DFT results

At the PET-OMat-S (machine-learned potential) level, SnSiGe2 (space group Pmm2) shows a direction-averaged lattice contribution to the thermal conductivity at 300 K of 35.60 W/(m·K) and an average κL at 300 K (isotopically pure) of 38.99 W/(m·K).
At the DFT-PBEsol level, iron thiochromite (space group C2/m) (external pressure of 6 GPa) (remark: without LO-TO splitting) shows a highest phonon wavenumber at q = 0 (without LO–TO splitting) of 468 1/cm. When FeCr2S4 (cubic spinel, Fd-3m) at ambient pressure is measured, the highest zone-centre phonon is 380 cm⁻¹ (single crystal, FIR reflectivity).
According to DFT-PBEsol, Zn2PBr (space group I-42d) has a lowest zone-center optical phonon frequency (negative if imaginary) of 47.29 1/cm, a mean electronic dielectric constant ε∞ of 6.715, a static refractive index n(0) averaged over directions of 2.591 and a ne − no of 0.046.
At the r2SCAN+SOC level, LaSi2 (space group P6/mmm) shows an enthalpy of formation of -0.67 eV/atom. When LaSi2 (I41/amd) is measured, the formation enthalpy is -183 kJ/mol (298 K).
According to DFT-HSE06, SrPd4In (space group F-43m) has an average DOS within approximately ±0.2 eV of the Fermi level of 0.346 states/eV per atom.
At the PET-OMat-S (machine-learned potential) level, PdCu4Sn (space group F-43m) (remark: without LO-TO splitting) shows a highest phonon wavenumber at q = 0 (without LO–TO splitting) of 321 1/cm.
According to PET-MAD-S 1.6 (machine-learned potential), TaAg2Cu3 (space group P4mm) (external pressure of 4 GPa) (remark: without LO-TO splitting) has a highest phonon wavenumber at q = 0 (without LO–TO splitting) of 231 1/cm.
According to WC, Ga2BAs2Sb (space group Imm2) has an enthalpy of formation of -0.06 eV/atom.
According to DFT-HSE06, Hg2Cd3S4Se (space group R3m) (+2% biaxial strain parallel to (0001)) has a V/N of 27.0 A^3/atom.
According to CHGNet 0.3.0 (machine-learned potential), TiAu5 (space group Cmmm) (external pressure of 20 GPa) has a lowest zone-center optical phonon frequency (negative if imaginary) of 65.46 1/cm.
At the DFT-r2SCAN level, Pd3TeSe5 (space group P3m1) (cell parameters taken from Pt3TeSe5) shows an average DOS within approximately ±0.2 eV of the Fermi level of 0.417 states/eV per atom.
According to DFT-r2SCAN, KO2Cl (space group C2/c) has a lowest zone-center optical phonon frequency (negative if imaginary) of 28.66 1/cm, a mean electronic dielectric constant ε∞ of 2.306 and a static refractive index n(0) averaged over directions of 1.519.